Simulation summary

DFT (PBEsol) gives Pt2B (P63/mmc) a cell volume per atom of 12.5 Å3/atom.
r2SCAN meta-GGA gives CaDyTiNbO₄N₂ (Pc) (remark: 4f levels left out) a theoretical band gap of 1.82 eV.
Boltzmann equation in PET-MAD, on a structure that the potential relaxed and DFT didn't gives Mg₂Mo₃O₈ (P6₃mc) (temperature: 300) a fractional contribution of the wave-like channel to κph at T = 300 K from the BTE using a machine-learning potential (MLP) of 2.03 %, a 4-phonon scattering normalised by total scattering for heat-transporting modes at 300 K (phonon Boltzmann equation, MLFF) of 3.0 %, a Λ50 at 300 K (phonon BTE, MLIP) of 76.5 nm, a phonon thermal conductivity along a at 300 K from the BTE with MLIP force constants of 19.99 W/m-K, a κph,b (300 K, MLIP + BTE) of 19.99 W/m-K and a c-axis lattice thermal conductivity at 300 K from the Boltzmann transport equation with a machine-learned potential of 9.80 W/m-K.
DFT (PBEsol) gives a HoScMg(010) slab (Pnma) a workfunction of 3.38 eV.
r2SCAN meta-GGA gives BaIrAl₄Si₂ (P4/mmm) a mass density of 5.35 g/cc, a formation energy with respect to competing phases of -26 meV atom⁻¹, a crystal binding energy relative to isolated atoms of 4.71 eV per atom and an electronic DOS g(EF) of 0.27 per eV per atom.
r2SCAN meta-GGA predicts that TlPuO₄ (P2₁/c) has a formation energy of -2.04 eV per atom.
r2SCAN+U+rVV10 gives orthorhombic CuGeO3 (Pmma) a formation energy of -1.45 eV per atom.
derived from AMSET without the carriers' screening of phonons (r2SCAN's bands fitted to HSE06's, with spin-orbit coupling), and from the phonons' Boltzmann equation (r2SCAN+rVV10) gives orthorhombic zinc monoarsenide (temperature: 300) a maximum p-type thermoelectric figure of merit at 900 K (κL scaled from 300 K) of 1.26.
r2SCAN meta-GGA gives CaGa₂O₄ (calcium gallate) (Fd3̄m) a G of 42 GPa and an elastic modulus of 116 GPa.
r2SCAN meta-GGA gives an ordered ZnI₂.₅Cl₀.₅(111̄) slab (C2) (remark: may be polar) a surface energy σ of 0.19 J m-2.
r2SCAN meta-GGA gives Ti₃Ge (I4̄) a cell volume per atom of 16.7 Å3/atom.
DFT (PBEsol) predicts that NbVTc₂ (Fm3̄m) has a phonon contribution to the resistivity at T = 300 K along the best-conducting axis, including spin-orbit effects of 9.49 uOhm cm, an anisotropy of the resistivity tensor (largest/smallest eigenvalue) with spin-orbit effects of 1.00, a ρph(77 K) from Ziman's formula (SOC included) of 0.98 uOhm cm, a phonon-limited temperature coefficient of resistivity α (300 K, SOC included) of 0.385 % per K, a Drude relaxation time at 300 K with spin-orbit coupling of 23.1 fs and a plasma frequency (PBEsol+SOC) of 4.72 eV.
r2SCAN meta-GGA predicts that NbFeRuAl (P4/nmm) has a cell volume per atom of 13.7 Å3/atom.
r2SCAN+rVV10 gives MgInGaTe₂Se₂ (R3m) a formation energy of -0.64 eV per atom.
r2SCAN meta-GGA gives the (001) surface of Sc5Ta2B12 (P2/m) a workfunction of 4.16 eV.
HSE06+D3 predicts that InSbS (Pnma) (remark: relaxed again to a volume 8% smaller than its try's, with a line 87% as strong at 191 cm⁻¹) has a HSE06 frequency of the most intense IR mode of 266 cm⁻¹.
r2SCAN+U predicts that RbTlVO3 (P21/m) has a theoretical band gap of 1.66 eV.
r2SCAN meta-GGA predicts that Ti₂Nb₂Zn (I4/mmm) has a formation energy of -0.10 eV per atom.
r2SCAN+rVV10 predicts that the (101) surface of chalcopyrite InGaP2 (I-42d) has a surface energy σ of 1.16 J m-2.
rev-vdW-DF2 predicts that WMoSe₃S (P3m1) has a net spin moment of 0.00 μB per atom.
r2SCAN meta-GGA gives a Mg₂HfIr₂Cu(103) slab (P4/mmm) a workfunction of 4.17 eV.
a model fitted to full electron-phonon transport (PBEsol, on bands fitted to HSE06's) predicts that Ag₂BeGeSe₄ (I4̄) (carriers: electrons) has a peak directionally averaged thermoelectric power factor for electrons, predicted by a model fit to full matrix elements of 9.0 μW/(cm K²).
r2SCAN meta-GGA gives Rb₄ZnGa₁₂Sb₄P₆ (I4̄3m) a cell volume per atom of 23.9 Å3/atom.
HSE06, on the structure from r2SCAN+rVV10 gives 2H-MoS2 (P63/mmc) an optical dielectric constant ε∞ calculated with HSE06 of 11.32. In experiments on MoS2 (P63/mmc), the electronic permittivity is 6.2 (single crystal, along c, oscillator fit to polarized infrared reflectance).
r2SCAN+D4 predicts that BiAl₂Te₃ (P3̄m1) has a G of 13 GPa and an elastic modulus of 32 GPa.
r2SCAN, from the optical spectrum predicts that half-Heusler MgAuSn (F-43m) has an ωp,intra of 6.79 eV.
vdW-DF-cx predicts that 3R-tantalum carbosulfide has a formation energy of -1.03 eV per atom.
Boltzmann equation in r2SCAN+U predicts that Sr6Ni5O15 (R-3) (remark: without scattering by spins) has a ratio of maximum to minimum directional lattice thermal conductivity at 300 K from the Boltzmann transport equation with r2SCAN+U of 1.80, a smallest principal value of the lattice thermal conductivity tensor at 300 K from the Boltzmann transport equation with r²SCAN+U of 1.21 W/m-K and an average lattice thermal conductivity at 300 K (r2SCAN+U) of 1.54 W/m-K.
r2SCAN+U gives KAgV2Te2O12 (Cm) a G of 32 GPa and an elastic modulus of 85 GPa.
r2SCAN+rVV10 predicts that In₃S₄ (Fd3̄m) has a G of 11 GPa and an elastic modulus of 30 GPa.
r2SCAN meta-GGA gives Hf₄C₃N (Pm3̄m) a G of 207 GPa and an elastic modulus of 489 GPa.
r2SCAN+rVV10 gives GaI (gallium monoiodide) (Cmcm) a formation energy of -0.29 eV per atom.